Computed values

compound	space group	case	observed	method	remark	result
TiTaMg$_{2}$	P4/mmm	-	-	r²SCAN+rVV10	-	density of electronic states g(E) within roughly 0.2 eV on either side of the Fermi level 0.826 states/eV per atom; ⟨v$_{F}$⟩ 3.409 10⁵ m/s; spin polarization ratio near the Fermi energy 6.13 %; maximum spin magnetic moment on a single atom 1.100 μB
MgScAlS$_{4}$	Imma	-	-	GGA-PBEsol	without LO-TO splitting	top zone-centre optical mode 420 cm⁻¹
LaCu2In3	P6/mmm	-	-	MACE-MPA-0 (machine-learned potential)	-	bulk modulus B 70 GPa
CaZn$_{2}$Ga$_{2}$	Fmmm	-	-	LDA	-	density of electronic states g(E) within roughly 0.4 eV on either side of the Fermi level 0.335 states/eV per atom
SrPbP	P4/nmm	at 1.5 GPa	-	PBEsol+D3(BJ)	-	density of electronic states g(E) within roughly 0.2 eV on either side of the Fermi level 0.260 states/eV per atom
SrCa$_{2}$Zn	P4mm	-	-	r²SCAN	doubtful	phonon-limited basal-plane resistivity at 300 K 26.27 uOhm cm; electron-phonon coupling strength λ 0.287
tritantalum pentanitride	Cmcm	-	-	HSE06	-	theoretical minimum vertical band gap 2.450 eV
Heusler TaCo$_{2}$Al	-	-	saturation moment per atom 0.375 μB	TASK	-	magnetization M 0.5 Bohr magnetons per atom